Computed values

With DFT-PBE, we obtain for the (11-20) surface plane of trigonal AsGa3Sb2 (P3m1, #156) (film thickness 8.6 Å) a theoretical smallest valence-to-conduction band gap at the same k-point of 0.819 eV.
With HSE06@PBE, we obtain for an atomically thin sheet of β-GaSe (P6_3/mmc, #194) (3-layer slab) a theoretical smallest valence-to-conduction band gap at the same k-point of 2.029 eV. When bulk GaSe (P63/mmc) is measured, the smallest direct gap is 1.97 eV (powder, diffuse reflectance).
Calculations on the (110) surface plane of tetragonal AlO4Ta (I4_1md, #109) (film thickness 4.6 Å) with HSE06@PBE yield a theoretical smallest valence-to-conduction band gap at the same k-point of 5.672 eV.
Calculations on an atomically thin sheet of hexagonal MoSeTe (P6_3mc, #186) (1-layer-thick film) with HSEsol yield a theoretical smallest valence-to-conduction band gap at the same k-point of 1.943 eV.